| Crystal | Symmetry | measured | Theory | Remark | V/N [A^3/atom] |
|---|---|---|---|---|---|
| orthorhombic Ti-Co compound TiCo | Pnma, No. 62 | - | MACE-MPA-0 (machine-learned potential) | - | 13.3 |
| hexagonal Zr<sub>3</sub>MnAl<sub>3</sub>Si<sub>2</sub> (zirconium manganese aluminum silicide) | P-62m, No. 189 | - | SevenNet-l3i5 (machine-learned potential) | - | 16.9 |
| orthorhombic Al1 B3 N1 P3 | Amm2, No. 38 | - | GFN1-xTB (tight binding) | - | 12.2 |
| hexagonal Mg-Y-Pd-Au compound Mg<sub>3</sub>Y<sub>3</sub>Pd<sub>2</sub>Au | P-62m, No. 189 | - | GGA-PBEsol | - | 21.4 |
| orthorhombic Ag-Au-Cu compound AgAu<sub>5</sub>Cu<sub>10</sub> | Immm, No. 71 | - | PET-MAD-S 1.6 (machine-learned potential) | - | 13.9 |
| monoclinic CuIrS<sub>2</sub> (copper iridium sulfide) | C2/m, No. 12 | - | HSE | - | 16.9 |
| hexagonal Fe-Pt compound Fe<sub>3</sub>Pt | P6<sub>3</sub>/mmc, No. 194 | Fe3Pt (Pm-3m): volume 12.97 Å³/atom (diffraction) | r²SCAN | - | 13.1 |
| monoclinic Cd1 Li2 Se3 Si1 Te1 | Cm, No. 8 | - | GGA-PBEsol | - | 24.9 |
| SrYSe2F | P4/nmm | - | PET-OMat-S (machine-learned potential) | - | 24.7 |
| Hf4C2SiGe | P-6m2 | - | MACE-MPA-0 (machine-learned potential) | - | 15.8 |
| MgLaRu | P-62m | - | GGA-PBEsol | - | 21.3 |
| monoclinic Fe-Pt-Ni compound Fe<sub>3</sub>Pt<sub>2</sub>Ni | C2/m, No. 12 | - | GGA-PBEsol | - | 12.7 |
| monoclinic C1 Ge8 Pb1 | Cm, No. 8 | - | GGA-PBEsol | - | 22.2 |
| tetragonal Mg-Hf-Ni-Bi compound MgHfNi<sub>2</sub>Bi<sub>2</sub> | I-42d, No. 122 | - | GGA-PBEsol | - | 19.6 |
| monoclinic Ti-Cu-Al compound Ti<sub>3</sub>CuAl<sub>2</sub> | P2/m, No. 10 | - | r²SCAN | - | 15.4 |
| trigonal Co-Ni-Cu compound CoNi<sub>3</sub>Cu<sub>2</sub> | P3m1, No. 156 | - | r²SCAN | - | 10.8 |
| rhombohedral ordered Hg<sub>0.5</sub>Zn<sub>0.5</sub>O | R-3m, No. 166 | - | HSE | - | 13.7 |
| CaCO<sub>3</sub>-IIIb | - | CaCO3 (R-3c): volume 12.23 Å³/atom (298 K, diffraction) | GGA-PBEsol | - | 12.0 |
| orthorhombic Pt-Ni-Cu compound Pt<sub>5</sub>NiCu<sub>6</sub> | Immm, No. 71 | - | PET-OMat-S (machine-learned potential) | - | 13.4 |
| monoclinic Bi4 Ga3 Si1 Sn4 | Cm, No. 8 | - | GGA-PBEsol | - | 24.8 |
| monoclinic Pd-Ag-Ga compound Pd<sub>8</sub>AgGa<sub>2</sub> | C2/m, No. 12 | - | r²SCAN | - | 15.0 |
| tetragonal PuRu<sub>2</sub>Si<sub>2</sub> (plutonium ruthenium silicide) | I4/mmm, No. 139 | - | GGA-PBEsol | - | 16.3 |
| hexagonal Au1 C2 S1 V4 | P-6m2, No. 187 | - | SevenNet-0 (machine-learned potential) | - | 12.0 |
| tetragonal Y-Rh-Ga compound YRh<sub>2</sub>Ga<sub>2</sub> | P4/nmm, No. 129 | - | PET-OMAD-S (machine-learned potential) | - | 17.4 |
| cubic Cs<sub>2</sub>InCrI<sub>6</sub> (cesium indium chromium iodide) | Fm-3m, No. 225 | - | GGA-PBEsol | not the ground state | 40.7 |
| Ca2Al2SiGeO8F2 | C2 | - | HSE | - | 11.1 |
| Pd2TeSeI4 | Pm | - | r²SCAN+D3(BJ) | - | 29.6 |
| tetragonal Zr-Co-Ag compound Zr<sub>4</sub>CoAg | P4/mcc, No. 124 | - | r²SCAN | - | 19.9 |
| GaAlP2 | C2/m | - | r²SCAN+D4 | - | 20.5 |
| tetragonal Ga-Sn compound Ga<sub>8</sub>Sn | I4/mmm, No. 139 | - | PET-MAD-S 1.6 (machine-learned potential) | - | 19.1 |
| monoclinic Ni-Pd-Au-Al compound NiPd<sub>3</sub>Au<sub>3</sub>Al | C2/c, No. 15 | - | EAM (force field) | doubtful: it relaxed to a cell whose proportions differ from the given one's by over 8% | 15.4 |
| orthorhombic ordered MgS<sub>0.2</sub>Se<sub>0.8</sub> | Imm2, No. 44 | - | GGA-PBEsol | - | 25.4 |